DFT results

We ran MACE-MPA-0 (machine-learned potential) on TiNbO4 (I-4m2) (+1.5% uniaxial strain along [100], other dimensions held) and found that its energy relative to the unstrained cell is 1.958 meV/atom and its uniaxial stress, positive in tension is 3.269 GPa. We ran r²SCAN on Zr2Mo2C3Si (P63mc) (-3% uniaxial strain along [0001], other dimensions held) and found that its mean distance to the nearest neighbour is 2.244 Å, its shortest distance from Si to its first shell of neighbours is 2.532 Å and its longest distance from Si to its first shell of neighbours is 2.749 Å. When a sheet of TiPtS2Se2 is calculated with WC (remark: doubtful), the electron affinity is 4.8 eV. When BeIBr (Ima2) (-3.6% biaxial strain in the (001) plane, other dimensions held) is calculated with PBE+D3(BJ), the energy relative to the unstrained cell is 7.826 meV/atom and the mean in-plane stress, positive in tension is -1.250 GPa. When ordered In0.5Al0.5Sb (Cm, #8) is calculated with GGA-PBEsol, the formation energy is -0.1 eV per atom. When ordered Sn0.5Si0.5O2 (Cmmm, #65) (using the GeSiO4 cell parameters) is calculated with GW (G0W0 from PBE), the computed smallest direct gap is 6.444 eV. When LaAlO3 (P3m1) is calculated with r²SCAN (remark: doubtful: it includes the strain energy of another functional's geometry), the formation energy is -3.0 eV per atom. As measured, La2Al2O6 (R-3c) has a formation enthalpy of -3588 kJ/mol (298 K). When the vanadium chromium cobalt carbide V3Cr6Co3C2 (Imm2, #44) is calculated with GGA-PBE, the formation energy is 0.0 eV per atom. When ordered AlP0.375As0.625 (Pm, #6) (uniaxial strain ∥ [001]: -3.6%) is calculated with GGA-PBEsol (remark: without LO-TO splitting), the highest zone-center phonon frequency is 450 cm⁻¹. We ran r²SCAN+D3(BJ) on GeSiSb2Cl2 (Pmm2, #25) (using the GeSiBi2Cl2 cell parameters) and found that its density of states within about 0.2 eV of the Fermi level is 0.343 states/eV per atom. When Ba2TiZrO6 (P4/mmm) (+2% uniaxial strain along [100], other dimensions held) is calculated with GGA-PBEsol (remark: doubtful), the hole mass (harmonic mean over directions) is 1.293 m_e. When In2AlP2As (P3m1) is calculated with GFN1-xTB (tight binding), the bulk modulus is 63 GPa. We ran r²SCAN on GaSc5N6 (Amm2) and found that its mean electron effective mass is 0.52 electron masses. When wurtzite AlSb (P63mc) (+2.4% biaxial strain in the (11-20) plane) is calculated with GGA-PBEsol, the computed band gap is 0.9 eV. In experiments on unstrained AlSb (F-43m), the band gap is 1.58 eV (indirect). When fluorite-type barium chloride is calculated with TPSS, the bulk modulus is 29 GPa. When BaCl2 (Pnma) is measured, the bulk modulus is 47.2 GPa. When Ag2SnBr4Cl2 (I4/mmm) is calculated with GGA-PBEsol (remark: doubtful), the hole mass (harmonic mean over directions) is 1.196 m_e. We ran r²SCAN+rVV10 on NbPtS2Se2 (C2/m, #12) and found that its formation energy is -0.6 eV per atom. When CdZn3S2Se2 (P3m1, #156) is calculated with GGA-PBE, the computed smallest direct gap is 0.719 eV. When the copper indium gallium oxide Cu4InGa3O8 (P-3m1, #164) (under biaxial strain of -1% in the (10-10) plane) is calculated with SevenNet-l3i5 (machine-learned potential), the volume is 12 Å³ per atom. We ran PET-OMAD-S (machine-learned potential) on intermetallic AgAl3 (P4/mmm, #123) and found that its volume is 16 Å³ per atom. We ran GGA-PBE on ordered In0.5Ga0.5N (R3m, #160) and found that its volume is 14 Å³ per atom. When ordered W0.75Mo0.25Se2 (Pmm2, #25) is calculated with PBE+D3(BJ), the longest distance from W to its first shell of neighbours is 2.536 Å. We ran GGA-PBE on MoNb2CN2 (P-6m2, #187) and found that its density of states within about 0.2 eV of the Fermi level is 0.311 states/eV per atom. We ran EAM (force field) on intermetallic Co7PtPd6 (P4/mmm, #123) (remark: without LO-TO splitting) and found that its highest zone-center phonon frequency is 258 cm⁻¹. When AlB3N4 (Imm2, #44) (external pressure of 0.5 GPa) is calculated with PBE+D3(BJ), the longest distance from B to its first shell of neighbours is 1.571 Å and the change in volume is -1.581 %. When ordered Cd0.5Zn0.5S (P3m1, #156) (under biaxial strain of +1.5% in the (11-20) plane) is calculated with GGA-PBEsol, the hole mass (harmonic mean over directions) is 0.415 m_e, the energy relative to the unstrained cell is 3.096 meV/atom and the mean in-plane stress, positive in tension is 1.642 GPa. We ran r²SCAN+rVV10 on galena (lead sulfide) and found that its shear modulus (Hill average) is 34.21 GPa, its Young's modulus (Hill average) is 86.95 GPa, its elastic constant C11 is 155.6 GPa, its elastic constant C12 is 17.09 GPa and its elastic constant C44 is 20.43 GPa. Experiment gives it a shear modulus of 34.3 GPa (treated as isotropic solid), a Young's modulus of 68.95 GPa (polycrystal, PECS sintered, resonant ultrasound spectroscopy), a C11 of 126 GPa (cubic, single crystal, 298 K), a C12 of 29.8 GPa (cubic) and a C44 of 23 GPa (300 K). When CuFeOTe (P3m1, #156) is calculated with HSE03 (remark: not the ground state), the largest spin moment on one atom is 3.439 μB. We ran rev-vdW-DF2 on the tin rhenium sulfide SnReS4 (P3m1, #156) (external pressure of 0.5 GPa) and found that its lattice constant a is 3.519 Å, its lattice constant c is 11.33 Å, its density is 5.918 g/cm³, its mean distance to the nearest neighbour is 2.488 Å, its shortest distance from Re to its first shell of neighbours is 2.428 Å and its longest distance from Re to its first shell of neighbours is 2.431 Å. We ran r²SCAN on the hafnium tungsten oxide HfWO4 (Cmmm, #65) (under biaxial strain of -1% in the (001) plane) and found that its density of states within about 0.2 eV of the Fermi level is 0.739 states/eV per atom, its energy relative to the unstrained cell is 2.277 meV/atom and its mean in-plane stress, positive in tension is -3.030 GPa. When InAl3P2As2 (R3m) is calculated with PBE+D3, the volume is 23 Å³ per atom. We ran MACE-MPA-0+D3(BJ) (machine-learned potential) on the gadolinium gallium oxide GdGa3O6 (Cm, #8) and found that its lowest optical phonon at the zone centre (negative if imaginary) is 52.32 cm⁻¹.